Computed values

formula	symmetry	case	method	remark	result	experiment
CrB-type YSi	Cmcm	-	PET-OMat (a learned potential that was trained on PBE), at its own relaxed structure and not DFT's	-	volume 21.7 Å³/atom	-
spinel ZnCr2S4	-	-	PBE0	-	highest phonon at Γ with LO-TO splitting 408 cm⁻¹	-
sodium tungsten oxide (Na2WO4)	Fd-3m	-	r2SCAN meta-GGA	-	calculated least direct gap 5.74 eV	-
corundum (Al2O3)	-	-	vdW-DF3-opt2	-	elastic constant C33 467 GPa; elastic constant C44 142 GPa; elastic constant C66 158 GPa	C33 = 501.9 GPa (sapphire, single crystal), C44 = 145 GPa (sapphire, single crystal), C66 = 167.2 GPa (trigonal (rhombohedral), single crystal)
KPb2Cl5	P21/c	-	r2SCAN meta-GGA	it relaxed far from the starting structure; the highest polar mode's	TO phonon at Γ 215 cm⁻¹	-
half-Heusler TiCoSb	F-43m	-	rev-vdW-DF2	-	volume 16.8 Å³/atom	-
Li2In2SiSe6	Cc	-	RPBE	-	formation energy -0.73 eV/atom	-
β-MgMoO4	-	-	GGA-PBE	-	formation energy -2.32 eV/atom	formation enthalpy = -1401.2 kJ/mol (298 K)
defect stannite HgIn2Te4	-	at the r2SCAN+rVV10 geometry	r2SCAN+rVV10 with independent particles and G0W0's gap	at long wavelengths	refractive index 3.05; birefringence 0.0216	-
tetragonal CeC2	-	-	B3LYP	-	lattice constant a 3.944 Å; lattice constant c 6.512 Å	a = 3.878, c = 6.473 Å (tetragonal)
holmium manganese oxide (HoMnO3)	P63cm	-	vdW-DF2	-	isotropic shear modulus 70.3 GPa; isotropic Young's modulus 182 GPa; isotropic Poisson's ratio 0.292; elastic constant C11 204 GPa; elastic constant C12 92.8 GPa; elastic constant C13 114 GPa	-
Li(H2SeO3)(HSeO3)	Pc	-	vdW-DF-cx	-	volume 10.7 Å³/atom	volume = 10.77 Å³/atom (diffraction)
bunsenite (NiO)	-	-	vdW-DF-cx	-	formation energy -0.70 eV/atom	formation enthalpy = -239.7 kJ/mol, or -1.242 eV/atom (rocksalt, 298 K)
NaSmP2S6	P21/c	-	PBE+D3	-	lattice constant a 11.440 Å; lattice constant b 7.263 Å; lattice constant c 10.956 Å; cell angle β 111.52 degrees	-
intermetallic FeGa3	P42/mnm	-	r2SCAN0	-	Debye temperature 462 K	Debye temperature = 382 K (single crystal, calorimetric, T^3 term of heat capacity below 3 K)
NaBO2	R-3c	-	BLYP	-	volume 11.7 Å³/atom	volume = 11.08 Å³/atom (diffraction)